mBEEF predicts that tetragonal AuRhMn2Sb2 [P-4m2] has a D(E) averaged from about 0.2 eV below to about 0.2 eV above EF of 0.372 states/eV per atom, a DOS spin polarization near EF of 33.62 % and a largest local spin magnetic moment μ_spin of 4.166 Bohr magnetons.
In the lab, unstrained CuGaS2 (I-42d) shows a hole mass of 0.69 m_e (single crystal, Hall-effect analysis). r²SCAN gives chalcopyrite copper gallium disulfide (+1.5% axial strain in the [100] direction) a reciprocal of the direction-averaged inverse hole effective mass of 0.465 m_0, an E(ε) − E(0) of 0.796 meV per atom and a stress along the uniaxial loading direction (positive for tension) of 1.018 GPa.
PBEsol+D3(BJ) gives monoclinic C10H6In2F4N4 [C2/m] a computed min. direct gap of 3.307 eV.
r²SCAN predicts that orthorhombic SnIn3Co2Cu2 [Pmm2] (keeping the Cu2Au2In3Sn lattice) has a computed band gap of 0.0 eV.
r²SCAN gives hexagonal Ti6Ge2Ta [P-62m] an elastic stiffness coefficient c33 of 137.5 GPa, an elastic stiffness coefficient c44 of 80.22 GPa, a Poisson's ratio (Hill) of 0.301, a longitudinal acoustic velocity (polycrystalline average) of 5.520 km s⁻¹, a transverse wave speed cT in a polycrystalline solid of 2.943 km s⁻¹ and a Debye temperature (elastic) of 380.6 K.
PET-OMat-S (machine-learned potential) gives Mg2ZrCu [I4/mmm] a shear modulus (VRH average) of 35.53 GPa, a polycrystalline Young's modulus (Hill) of 90.49 GPa, an elastic stiffness coefficient c11 of 109.3 GPa, an elastic stiffness coefficient c12 of 43.02 GPa, an elastic stiffness coefficient c13 of 52.86 GPa and an elastic stiffness coefficient c33 of 84.60 GPa.
r²SCAN predicts that orthorhombic AuLi3I4 [Amm2] has a volume per atom of 33 A^3/atom.
SOGGA predicts that La3RuSi [Pm-3m] has a computed band gap of 0.0 eV.
r²SCAN+D3(BJ) gives C12H14Ru [P212121] (at 4.5 GPa) a lowest Γ-point phonon frequency excluding acoustic modes (imaginary reported as negative) of 54.59 1/cm.
PBEsol+DMFT gives rhombohedral InPd4Mn2As [R-3m] (keeping the Mn2Pd4InSb lattice) a maximum dynamically screened moment of a d shell in the paramagnetic state of 4.092 Bohr magnetons and a largest instantaneous d-shell magnetic moment of 4.162 Bohr magnetons.
HSE gives monoclinic AlInPSb [P21/m] (remark: without LO-TO splitting) an ω_max(Γ) of 403 1/cm.
When unstrained Ba3SiO (orthorhombic inverse perovskite, Pnma) is measured, the band gap is 0.62 eV (ceramic, 300 K, diffuse reflectance). r²SCAN gives cubic Ba3SiO [Pm-3m] (keeping the Sr3SiO lattice) a computed band gap of 0.0 eV.
GGA-PBEsol predicts that hexagonal Zn9Te2SeC9 [P-62m] has a ΔEf of 0.8 eV per atom.
GGA-PBEsol predicts that tetragonal Cr5Nb3C4 [P4mm] (moments aligned ferromagnetically) has a lattice constant a of 3.062 angstrom, a unit-cell parameter c of 14.06 angstrom, a density of 7.390 g/cm³ and a mean nearest-neighbor separation of 1.987 angstrom.
r²SCAN+D3(BJ) gives TiPt3S3Te4Se [Cm] (+0.8% biaxial strain in the (100) plane) a volume per atom of 23 A^3/atom.
GGA-PBEsol gives CuInF4 [P-43m] (at 4 GPa) a volume per atom of 16 A^3/atom.